Calculated properties

manganese phosphorus triselenide (MnPSe3) (R-3) | rev-vdW-DF2 | largest spin moment on one atom: 4.119 μB; vs experimental value: ordered moment 4.67 μB (for Mn, give or take 0.15, at 15 K, by neutron total scattering, on a powder)
BiFeO3 (R3c) | HSE (remark: not the ground state) | largest spin moment on one atom: 4.010 μB; vs experimental value: ordered moment 3.9 μB (for Fe, give or take 0.2, including the spin that spreads onto neighbouring oxygen, at 5 K, by inelastic neutron scattering, on a single crystal)
Rb2GeSe3 (C2/m), +3% isotropic strain within the (001) plane | GGA-PBEsol | lattice constant a: 14.35 Å | lattice constant b: 7.296 Å | lattice constant c: 10.03 Å | density: 3.764 g/cm³ | mean distance to the nearest neighbour: 2.701 Å | shortest distance from Ge to its first shell of neighbours: 2.309 Å; vs experimental value: Rb2GeSe3 (C2/m): a = 13.885, b = 7.133, c = 9.984 Å (X-ray diffraction, on the paper's own axes)
ordered Sn0.25Si0.75 (P-3m1) | GGA-PBEsol | lowest optical phonon at the zone centre (negative if imaginary): 44.65 cm⁻¹
Mg3S2Se (P3m1), at p = 3 GPa | GGA-PBEsol | lattice constant a: 3.993 Å | lattice constant c: 9.805 Å | density: 2.649 g/cm³ | mean distance to the nearest neighbour: 2.426 Å | mean distance from the Mg site to its 4 nearest neighbours: 2.448 Å
WTeO6 (P4/mmm), at p = 3 GPa | vdW-DF-cx | volume: 14 Å³ per atom
Al4CuPt (P4/mmm) | MACE-MPA-0 (machine-learned potential) | elastic constant C44: 40.94 GPa
BiFeBr (Pmn2_1), lattice parameters set to FeBiI values | GGA-PBEsol | density of states within about 0.2 eV of the Fermi level: 0.946 states/eV per atom | spin polarisation near the Fermi level: -54.33 % | largest spin moment on one atom: 2.291 μB
As2Te2Se, ultrathin sheet | HSE | computed band gap: 1.4 eV
Si2N2O (Cmc21), -0.5% uniaxial strain along [001] | HSE06@PBE | computed band gap: 6.4 eV
GaBP2 (P-4m2), at p = 10 GPa | GGA-PBEsol | lattice constant a: 3.379 Å | lattice constant c: 5.030 Å | density: 4.121 g/cm³ | mean distance to the nearest neighbour: 2.049 Å | shortest distance from Ga to its first shell of neighbours: 2.240 Å | longest distance from Ga to its first shell of neighbours: 2.240 Å
Nb2YLaO8 (C2), shear strain of +6.75% between the [100] and [010] directions | GGA-PBEsol (remark: doubtful) | electron effective mass: 1.30 electron masses
Li16Sb2N8O (R-3), at 6 GPa | PBE+D3 | hole mass (harmonic mean over directions): 0.852 m_e
cubic barium titanate | revPBE | computed smallest direct gap: 1.877 eV; vs experimental value: band gap 3.41 eV (thermal gap from high-temperature equilibrium conductivity (above 600 C), conductivity minimum vs PO2)
ZrMgLi2O4 (I-4m2), -0.8% uniaxial strain parallel to [001] | optB86b-vdW | volume: 10 Å³ per atom
WHfO4 (P2_1) | GGA-PBEsol | shortest distance from W to its first shell of neighbours: 2.002 Å | longest distance from W to its first shell of neighbours: 2.138 Å
cubic strontium titanate (Pm-3m), at p = 3 GPa | PET-OMAD-S+D3(BJ) (machine-learned potential) | volume: 11 Å³ per atom; vs experimental value: SrTiO3 (Pm-3m) at ambient pressure: volume 11.91 Å³/atom (diffraction)
CuTlSe2 (I-42d), +1.5% biaxial strain in the (001) plane | GGA-PBEsol | volume: 25 Å³ per atom; vs experimental value: unstrained CuTlSe2 (I-42d): volume 24.81 Å³/atom (diffraction)
wurtzite aluminum nitride (P6_3mc), -2% uniaxial strain parallel to [0001] | GGA-PBE | hole mass (harmonic mean over directions): 0.657 m_e | energy relative to the unstrained cell: 4.172 meV/atom | uniaxial stress, positive in tension: -6.065 GPa
NbHf2TiO8 (P2), +0.75% uniaxial strain parallel to [010] | r²SCAN | largest spin moment on one atom: 0.521 μB
NiCu3 (Cmmm), at 1.5 GPa | GGA-PBEsol | volume: 11 Å³ per atom
Zn5CoO6 (P3m1), +2% isotropic strain within the (0001) plane | GGA-PBEsol | lattice constant a: 3.287 Å | lattice constant c: 15.37 Å | density: 5.564 g/cm³ | mean distance to the nearest neighbour: 1.978 Å | shortest distance from Co to its first shell of neighbours: 1.956 Å | longest distance from Co to its first shell of neighbours: 1.973 Å
lutetium nickel borocarbide (LuNi2B2C) (I4/mmm), +1.2% isotropic strain within the (110) plane | optB88-vdW | density of states within about 0.2 eV of the Fermi level: 0.504 states/eV per atom | energy relative to the unstrained cell: 3.464 meV/atom | mean in-plane stress, positive in tension: 4.609 GPa
ordered Sc0.8In0.2N (I4/mmm), under biaxial strain of +1.5% in the (001) plane, other dimensions fixed | GGA-PBE (remark: doubtful: the gap is so narrow that the bands may be inverted) | electron effective mass: 0.26 electron masses